| compound | space group | case | functional | result | experiment |
|---|---|---|---|---|---|
| cubic Al1 La6 Mg22 | No. 225 | - | r2SCAN | real dielectric function ε1(633 nm) -16; ε2 at 633 nm 18 | - |
| orthorhombic Ba5 Ca1 | No. 65 | - | r2SCAN | Js 0.025 T; P(EF) -22 % | - |
| Na2C2O4N8·3H2O | C2 | - | r2SCAN | V/N 10.3 A^3/atom | volume 10.41 Å³/atom (153 K, diffraction) |
| orthorhombic Ga2 Pt1 Si1 Sr1 | No. 44 | - | r2SCAN | mean ε2 over 800–2500 nm (interband only, no Drude term) 22 | - |
| tetragonal Am1 F1 I1 | No. 129 | - | r2SCAN+rVV10 | modulus of rigidity 16.1 GPa; Young's modulus 39.9 GPa; Poisson coefficient 0.24; mass per unit volume 8.48 g/cm³; bulk modulus of elasticity 17.9 GPa; universal anisotropic index 5.2 | - |
| orthorhombic Ir1 Sc1 Zr2 | No. 71 | recoil-free γ-ray resonance absorption by iridium-193 | r2SCAN | Ir isomer shift relative to Ir metal 1.87 mm/s | - |
| cubic CaZrF6 | Fm-3m | - | r2SCAN | calculated lowest direct bandgap 7.70 eV | - |
| trigonal SrAt2 (strontium astatide) | No. 164 | - | r2SCAN+rVV10 | CBM effective mass 0.23 m_e | - |
| RbPbBeBr5 | C2/c | - | r2SCAN+rVV10 | ΔHf -1.29 eV per atom | - |
| tetragonal Br2 Eu1 F2 Sr1 | No. 99 | - | r2SCAN+rVV10 | valence-band separation Ev1 − Ev2 within the VBM spin channel 0.00 eV | - |
| orthorhombic F6 Hf1 Pb1 | No. 67 | - | r2SCAN | convex hull distance ΔE_hull 0.0 meV/atom; atomisation energy per atom 5.35 eV per atom; mass per unit volume 7.42 g/cm³; ΔEf with SOC -3.492 eV per atom | - |
| EuF2 | Fm-3m | - | r2SCAN+U | mean Eu spin magnetic moment including the spin polarization it induces 6.99 Bohr magnetons | - |
| monoclinic Cs3 F6 N3 O9 Sb2 | No. 15 | - | r2SCAN | conduction-band effective mass at 2° from the c axis 2.2 m_e; electron effective mass along the b axis 6.6 m_e; electron effective mass at 2° from the normal to the bc plane 30 m_e | - |
| orthorhombic Y3Ge5 | - | - | r2SCAN | dNN(Ge–Ge) 2.54 angstrom; Y–Ge nearest-neighbor distance 2.95 angstrom | - |
| tetragonal In1 Ir1 Pt1 Sc1 | No. 119 | - | r2SCAN | product of resistivity and electron mean free path along the least favourable axis 49.8 ×10⁻¹⁶ Ω m² | - |
| tetragonal Ba3 Ge16 Ir4 | No. 139 | - | r2SCAN | dNN(Ge–Ge) 2.49 angstrom; Ir–Ge nearest-neighbor distance 2.49 angstrom; Ba–Ge nearest-neighbor distance 3.49 angstrom | - |